Simulation summary

| Compound | Symmetry | System | observed | Theory | Remark | Result |
|---|---|---|---|---|---|---|
| KLaMg2O4 | P4/mmm | +3% isotropic strain within the (001) plane | - | DFT (PBEsol) | - | mean in-plane normal stress in the tension-positive convention 8.441 GPa |
| Ga3AsSb2 | Imm2 | - | - | PET-OMAD-S (machine-learned potential) | - | lowest q = 0 optical phonon frequency ν_opt (minus sign if imaginary) 56.22 cm⁻¹ |
| ordered InTe0.5Se0.5 | - | nanosheet | - | DFT (r2SCAN) | - | average in-plane Young's modulus of the sheet 48.51 N/m |
| Au2InAs | Pmn2_1 | - | - | DFT (LDA) | - | E_f -0.04 eV atom⁻¹ |
| ScYAl2N4 | Pm | - | - | MACE-MPA-0 (machine-learned potential) | - | lowest q = 0 optical phonon frequency ν_opt (minus sign if imaginary) 127.7 cm⁻¹ |
| Al2TaPO8 | P2 | - | - | DFT (PBEsol) | doubtful | average electron effective mass 1.33 mₑ |
| ordered Hf0.5Zr0.5O2 | Pmmn | - | - | WC | - | theoretical band-gap energy 4.14 eV |
| C7Sn | Cm | - | - | vdW-DF-cx | - | electronic density of states near the Fermi level (within about 0.2 eV) 0.215 states/eV per atom |
| Rb2GeS3 | C2/m | -1% isotropic strain within the (100) plane | - | DFT (PBE) | - | a 13.75 angstrom; lattice parameter b 6.932 angstrom; c 9.783 angstrom; calculated density 2.958 g/cm^3; mean nearest-neighbor separation 2.601 angstrom; distance from sulfur to the closest atom in its first coordination shell 2.186 angstrom |
| Ti2TaAg3 | P4/mmm | - | - | DFT (LDA) | - | calculated density 10.41 g/cm^3; mean nearest-neighbor separation 2.748 angstrom; a 2.748 angstrom; c 12.68 angstrom; mean distance between the Ag site and its first-shell neighbors 2.945 angstrom |
| TiZrO4 | I41/a | - | - | DFT (LDA) | doubtful: it includes the strain energy of another functional's geometry | relative energy E_rel (reference: R-3m structure) -142.7 meV per atom |
| GaAl2N3 | Immm | -2% isotropic strain within the (001) plane | - | DFT (PBE) | - | E_strain 13.98 meV per atom; mean in-plane normal stress in the tension-positive convention -12.83 GPa |
| Cr2NbN3 | Immm | - | - | DFT (PBEsol) | - | electronic density of states near the Fermi level (within about 0.2 eV) 0.342 states/eV per atom; electron spin polarization in an energy window around E_F -16.09 %; maximum local spin moment 2.289 μB |
| BaEu2SiO5 | I4/mcm | - | - | PBE+U | - | atomic volume 15.3 Å3/atom |
| Ba4AlFeNb2O12 | Amm2 | +3% [010] uniaxial strain | - | DFT (PBE) | - | a 8.158 angstrom; lattice parameter b 8.324 angstrom; c 8.077 angstrom; calculated density 6.115 g/cm^3; mean nearest-neighbor separation 2.129 angstrom; distance from barium to the closest atom in its first coordination shell 2.735 angstrom |
| TaNbMo2Ni12 | Pmm2 | - | - | MACE-MPA-0 (machine-learned potential) | - | B_0 222 GPa |
| Al3PAsSb | P3m1 | -4.5% isotropic strain within the (0001) plane | - | DFT (r2SCAN) | - | E_strain 52.14 meV per atom; mean in-plane normal stress in the tension-positive convention -7.918 GPa |
| PbCdSe2 | P4mm | - | - | LDA (VWN) | - | theoretical band-gap energy 0.00 eV |
| BaBi2Te4 | - | nanosheet | - | DFT (r2SCAN) | - | m_h* (harmonic average over directions) 0.592 mₑ |
| NbP | I4_1md | -2% [110] uniaxial strain | - | WC | - | atomic volume 15.6 Å3/atom |
| Sb2Te3 | Pnma | +3% isotropic strain within the (100) plane | - | PET-OMat-S+D3(BJ) (machine-learned potential) | - | E_strain 9.727 meV per atom; mean in-plane normal stress in the tension-positive convention 1.538 GPa |
| LiTaF3 | P63/mmc | - | - | DFT (PBE) | without LO-TO splitting | highest-frequency Γ mode without LO–TO splitting 564 cm⁻¹ |
| RuSi2 | Fm-3m | - | - | DFT (r2SCAN) | without LO-TO splitting | highest-frequency Γ mode without LO–TO splitting 266 cm⁻¹ |
| NaMnP | P4/nmm | - | ordered moment 3.63 μB (for Mn, at 15 K, by neutron diffraction) | DFT (PBE) | - | electronic density of states near the Fermi level (within about 0.2 eV) 0.552 states/eV per atom; electron spin polarization in an energy window around E_F -30.32 %; maximum local spin moment 1.527 μB |